Computed values

Cs₂TiBr₅I in I4mm, -0.5% biaxial strain in the (110) plane; HSE06; volume: 38.1 Å³/atom
ordered Mg₀.₄Zn₀.₆Se₀.₈Te₀.₂ in R3m; PET-MAD-S 1.6 (machine-learned potential); volume: 25.4 Å³/atom
PtAl4 in R-3m; SevenNet-l3i5 (machine-learned potential); volume: 15.8 Å³/atom
ordered KTe₀.₅Se₁.₅ in Cc; r2SCAN (remark: doubtful: it relaxed to a cell whose proportions differ from the given one's by over 8%); volume: 35.4 Å³/atom
In₄AuSb₅ in R3m; rev-vdW-DF2; volume: 35.3 Å³/atom
CsScS₂ in P6₃/mmc; LDA; volume: 24.1 Å³/atom
ordered PbSe₀.₅Te₀.₅ in Pmmn; r2SCAN; volume: 32.6 Å³/atom
Sr4Sb2O in I4mm, +1.2% biaxial strain in the (001) plane; r2SCAN; volume: 31.1 Å³/atom
ZrNiSi in P6̄2m; mBEEF; volume: 14.7 Å³/atom
WZrSiGe in Pmm2; PET-OMAD-S (machine-learned potential); volume: 16.7 Å³/atom
Cu₂SnCl₆ in R3̄; LDA; volume: 20.6 Å³/atom
ordered Ba₀.₅Sr₀.₅FeO₃ in Fm3̄m; LDA; volume: 11.0 Å³/atom
Te4Sb3AsCl4 in Cm; SCAN+rVV10; volume: 30.9 Å³/atom
TiNiSi4 in R-3m, +1.5% uniaxial strain along [11-20]; PBEsol; volume: 14.5 Å³/atom
RuAl5 in P4/mmm; rMS-RPBEl; volume: 15.7 Å³/atom
ordered Zr₀.₅Ti₀.₅V₂Mo₃ in C2/m; HSE06; volume: 15.0 Å³/atom
InB₄PAs₄ in I4̄; r2SCAN; volume: 15.5 Å³/atom
VRu₃ in Pmm2; OFR2; volume: 13.3 Å³/atom
TaPt₅ in P2/m; MACE-MPA-0 (machine-learned potential); volume: 15.8 Å³/atom
Cr₂CuRuNi₂Ga₂ in C222; PBEsol (remark: not the ground state); volume: 12.2 Å³/atom
BaS3 in Aea2, -1.2% uniaxial strain along [010]; r2SCAN; volume: 28.6 Å³/atom; vs expt.: unstrained BaS3 (P21212): volume = 24.16 Å³/atom (diffraction)
BaMgIn₂Ge in Imm2; optB86b-vdW; volume: 27.3 Å³/atom
aluminum nitride in F4̄3m; SCAN+rVV10; volume: 10.4 Å³/atom; vs expt.: AlN (P63mc): volume = 10.43 Å³/atom (diffraction)
orthorhombic indium vanadate; PET-MAD-S 1.6+D3(BJ) (machine-learned potential); volume: 13.4 Å³/atom; vs expt.: volume = 13.53 Å³/atom (diffraction)
SrAg2PbGe in Imm2; HSE06; volume: 24.7 Å³/atom
Pb₂CdS₂Se in Cm, +3% biaxial strain in the (001) plane; PBEsol; volume: 26.3 Å³/atom
AlB2-type MgB2 in P6/mmm, -3% uniaxial strain along [11-20]; r2SCAN; volume: 9.3 Å³/atom; vs expt.: unstrained MgB2 (P6/mmm): volume = 9.68 Å³/atom (diffraction)
wurtzite indium phosphide; PBEsol; volume: 25.4 Å³/atom; vs expt.: InP (F-43m): volume = 25.27 Å³/atom (diffraction)
CaAg₂SiSeS₃ in P1; MACE-MPA-0 (machine-learned potential) (remark: doubtful: it relaxed to a cell whose proportions differ from the given one's by over 8%); volume: 22.2 Å³/atom
rhodium dioxide in R3̄m; rVV10; volume: 11.9 Å³/atom
BaSnV₂O₈ in P3̄m1; BEEF-vdW; volume: 17.2 Å³/atom
Ba3MgO in Pm-3m, +1% biaxial strain in the (001) plane; SOGGA; volume: 33.1 Å³/atom